Compound & Symmetry & Case & experiment & Method & Volume [Å³ per atom] \\
\hline
Na2ScBiSb & P4/nmm & at 2 GPa & - & PET-OMAD-S (machine-learned potential) & 27.8 \\
In2TaVO8 & Amm2 & -2.4% uniaxial strain along [010] & - & DFT-PBEsol & 14.2 \\
GaVO$_{4}$ & Pmc2$_{1}$ & -2% biaxial strain in the (001) plane & - & PET-MAD-S 1.6 (machine-learned potential) & 10.6 \\
Zn$_{3}$S$_{2}$Se & P3m1 & P3m1 order with 33% unlike pairs & - & WC & 20.7 \\
Al$_{3}$Se$_{2}$S & Cm & - & - & PET-OMAD-S+D3(BJ) (machine-learned potential) & 22.3 \\
Ti$_{2}$WGe$_{6}$ & C222 & - & - & DFT (r2SCAN) & 15.4 \\
HfAl & P-6m2 & -1% uniaxial strain along [1-100] & - & DFT-PBE & 19.6 \\
CoAg & R-3m & at 9 GPa & - & DFT-PBE & 13.7 \\
shandite-type Ni$_{3}$Pb$_{2}$Se$_{2}$ & R-3m & -0.75% biaxial strain in the (10-10) plane & unstrained Ni3Pb2Se2 (R-3m): volume 18.59 Å³/atom (diffraction) & DFT-PBEsol & 18.1 \\
TaNbMo & P3m1 & - & - & MACE-MPA-0 (machine-learned potential) & 17.3 \\
HfSe2 & Pa-3 & - & - & DFT (LDA) & 22.6 \\
Y2Co2O3S3 & P-4m2 & - & - & CHGNet 0.3.0 (machine-learned potential) & 16.3 \\
V$_{2}$InC & P6$_{3}$/mmc & +1.5% uniaxial strain along [1-100] & - & MACE-MPA-0 (machine-learned potential) & 13.6 \\
Ca$_{5}$Ga$_{2}$As$_{6}$ & Pbam & at 2 GPa & Ca5Ga2As6 (Pbam) at ambient pressure: volume 23.90 Å³/atom (diffraction) & DFT-PBEsol & 22.6 \\
rhombohedral Sb & R-3m & -2% uniaxial strain along [11-20] & unstrained Sb (R-3m): volume 29.99 Å³/atom (78 K, diffraction) & PET-OMAD-S (machine-learned potential) & 29.6 \\
AlB$_{2}$As$_{3}$ & P-6m2 & - & - & PBE+D3(BJ) & 17.6 \\